Crystal; Symmetry; Case; Theory; Remark; Calculated bandgap [eV]; experiment
BaPb2Te3; No. 164; +1% (0001) biaxial strain; AM05; -; 1.2; -
Ag5Al2; No. 139; under an applied pressure of 7.5 GPa; GGA-PBEsol; -; 0.0; -
Ni3Ag2Cu2; No. 12; with the lattice vectors of Pd3Ag2Cu2; HSE; -; 0.0; -
CrAl3; No. 139; -; HISS; not the ground state; 0.0; -
FeCo2Ni2Pt; Amm2; Amm2 order with 50% unlike pairs; GGA-PBEsol; -; 0.0; -
ordered PbS0.5Te0.5; No. 166; 50% unlike-species pairs, R3m ordering; r²SCAN; -; 0.9; -
NbCu2Al; P63/mmc; -; HSE; -; 0.0; -
CdBi2O4; No. 12; -; PBEsol+D3(BJ); -; 1.6; -
KBe2BO3F2; No. 167; -; GGA-PBEsol; -; 6.2; KBe2BO3F2 (R32): optical gap = 9.7 eV (7 K, lowest)
CsPH; No. 1; -; r²SCAN; -; 2.2; -
C5RuSe5; No. 15; under an applied pressure of 4 GPa; HSE; -; 1.4; -
Na4C4P3N; No. 42; atomic ordering with Fmm2 symmetry; CAM-B3LYP; -; 6.9; -
Nb2Ag; P4/nmm; -; HSE; -; 0.0; -
CoCu3In2; No. 8; -; HSE; -; 0.0; -
Al2Te5; No. 12; with the lattice vectors of Tl2Te5; HSE; -; 0.0; -
IrSn2; No. 225; +0.75% (110) biaxial strain; MS1; -; 0.0; unstrained IrSn2 (Fm-3m): band gap = 0 eV (a metal, no gap)
C8H2I4O4; C2/m; at 4.5 GPa; r2SCAN+D3(BJ); -; 1.9; -
CaAu2Al; No. 194; -; r²SCAN; -; 0.0; -
NaInAs; No. 12; -1% (001) biaxial strain; HSE; doubtful; 0.2; -
CrGe2; No. 180; -; LC-ωPBE; -; 5.2; -
ZrSn2; No. 181; -; LDA; -; 0.0; -
Mo4Rh8Co3Ir; Cm; -; r2SCAN+rVV10; -; 0.0; -
CaBAsO5; No. 152; with the lattice vectors of CaBPO5; LAK; -; 4.3; -
Sr2MgSe3; P-3m1; on the lattice of Sr2MgS3; TASK; -; 3.2; -
Ir3Fe3Cu2; No. 65; biaxially strained by -3.6% in the (001) plane, cell otherwise fixed; HSE; -; 0.0; -
CdMg3Se2Te2; No. 160; -; HSE; -; 2.1; -
Al4NbC5; No. 87; -; r2SCAN+SOC; -; 0.0; -
HfZr3S6Se2; R-3m; -; r2SCANh; -; 1.0; -
Bi2STe2; Cm; -; HSE06@PBE; -; 0.8; Bi2STe2 (R-3m): band gap = 0.22 eV (polycrystal, from the Seebeck coefficient against temperature)
NbTaTi2O8; No. 21; -; GGA-PBEsol; -; 0.0; -
Mn3Fe2Co2; No. 69; -; GGA-PBEsol; -; 0.0; -
Hf3Ti2Se7Te3; No. 156; -; HSE; -; 0.0; -